Calculated properties

formula  symmetry  system  observed  functional  remark  result
BiScO3 (bismuth scandium oxide)  R3c  cell parameters taken from BiFeO3  -  HSE  -  calculated VBM–CBM gap 4.13 eV
Ti2CN  P4/mmm  +1.6% uniaxial strain along [100]  -  GFN1-xTB (tight binding)  -  frequency of the lowest Γ-point optical mode (negative values denote imaginary frequencies) 225.6 cm-1
ScIn2GaO6  R3  -2.4% [11-20] uniaxial strain  -  DFT-LDA  -  mean ε_trans 0.902 %
diamond-cubic germanium  -  -  volume = 22.63 Å³/atom (diffraction)  GGA-PBE  -  cell volume per atom 24.0 Å³/atom
LiSbO3  R-3  -  -  HSE  -  calculated VBM–CBM gap 4.69 eV
ordered In0.5Ga0.5  I-4m2  -  -  WC  -  density of states within about 0.2 eV of the Fermi energy 0.515 states/eV per atom; avg. Fermi velocity vF 12.70 10⁵ m/s
BaZr3O6  P4/mmm  -  -  GGA-PBE  -  density of states within about 0.2 eV of the Fermi energy 0.536 states/eV per atom
GdS  Fm-3m  +3% biaxial strain in the (11-20) plane  -  GGA-PBEsol  -  highest spin moment of any atom 6.722 Bohr magnetons; strain energy 19.56 meV per atom; average in-plane stress (tensile positive) 4.806 GPa
Li4WO4  I4/m  -1.5% [100] uniaxial strain  -  PET-OMat-S (machine-learned potential)  -  cell volume per atom 10.7 Å³/atom
CaZrPt6B  P4mm  -  -  GGA-PBEsol  -  lattice parameter along the a axis 3.990 Å; lattice parameter c 8.869 Å; crystal density 15.43 g/cm3; average nearest-neighbor distance ⟨dNN⟩ 2.491 Å
frohbergite (iron ditelluride)  -  -  formation enthalpy = -17.3 kcal/mol (ε, 298 K)  r²SCAN  doubtful: it includes the strain energy of another functional's geometry  enthalpy of formation -0.08 eV/atom
ZnGeO2  C2/m  -  -  LDA (VWN)  -  calculated VBM–CBM gap 0.85 eV
EuSnN2  P3m1  under biaxial strain of -3% in the (10-10) plane  -  MACE-MPA-0 (machine-learned potential)  -  strain energy 3.765 meV per atom; average in-plane stress (tensile positive) -1.329 GPa
TaCl5  P21/c  -  TaCl5 (C2/m): volume = 26.38 Å³/atom (193 K, diffraction)  optB88-vdW  -  cell volume per atom 27.4 Å³/atom
Pd3Cu3Sn2  R3m  -  -  PET-OMat-S (machine-learned potential)  -  cell volume per atom 15.5 Å³/atom
ZrSi3O8  Fmm2  -3% strain along the [001] axis, no transverse cell relaxation  -  GGA-PBE  -  uniaxial stress σ (positive in tension) -3.550 GPa
hcp Hf  P63/mmc  -  C13 = 66 GPa (experimental value quoted from Landolt-Börnstein), C33 = 196.9 GPa (single crystal, 300 K), C44 = 55.7 GPa (hexagonal, single crystal, 293 K), Poisson's ratio = 0.29 (298 K), longitudinal speed of sound = 3.84 km/s (polycrystal), transverse speed of sound = 2000 m/s (hcp)  GGA-PBE  -  elastic constant C13 68.77 GPa; elastic constant C33 197.5 GPa; elastic constant C44 53.73 GPa; Voigt-Reuss-Hill Poisson ratio ν_VRH 0.281; longitudinal sound speed in the polycrystalline material 3.723 km/s; transverse acoustic velocity vT in polycrystalline form 2.053 km/s
NbSiC2  P3m1  +1.2% biaxial strain in the (11-20) plane  -  GGA-PBE  -  εzz (z normal to the (11-20) plane) -0.744 %
Mg5ZnO6  Cmmm  -  -  GGA-PBE  -  cell volume per atom 9.8 Å³/atom
CsCl-type caesium iodide  -  -  band gap = 6.14 eV (9 K, three-photon spectroscopy)  HSEsol  -  calculated VBM–CBM gap 4.52 eV
HfCo6Ge6  P6/mmm  -0.8% [1-100] uniaxial strain  -  GGA-PBE  -  lattice parameter along the a axis 5.030 Å; lattice parameter c 7.794 Å; crystal density 9.364 g/cm3; average nearest-neighbor distance ⟨dNN⟩ 2.455 Å; d_min(Co–first shell) 2.424 Å; longest Co–neighbour distance in the first coordination sphere 2.630 Å
wurtzite InN  P63mc  +1.5% biaxial strain in the (10-10) plane  -  GGA-PBEsol  -  strain energy 4.461 meV per atom; average in-plane stress (tensile positive) 3.213 GPa
Ni6CSn2  P-62m  -  -  MACE-MPA-0 (machine-learned potential)  without LO-TO splitting  highest Γ-point phonon frequency 424 cm-1
LiBi  P4/mmm  at 1 GPa  -  GGA-PBEsol  -  cell volume per atom 22.5 Å³/atom